First-principles data

Compound, Space group, observed, Method, Remark, Result
Ta4Co3, P6/mmm, -, EAM (force field), -, GH 44.37 GPa; Hill Young's modulus EH 121.5 GPa; c11 247.7 GPa; c12 126.0 GPa; c13 86.23 GPa; c33 295.2 GPa
Cs₃GaF₆, P-1, Cs3GaF6 (Fm-3m): volume = 21.08 Å³/atom (diffraction), GGA-PBEsol, -, average volume per atom 20.4 Å3/atom
Co₆CuRuAl₄, I4mm, -, r²SCAN, doubtful: it relaxed to a cell whose proportions differ from the given one's by over 8%, E_form -0.25 eV atom⁻¹
Ti₆HfAl, P-6m2, -, GGA-PBEsol, -, E_form -0.07 eV atom⁻¹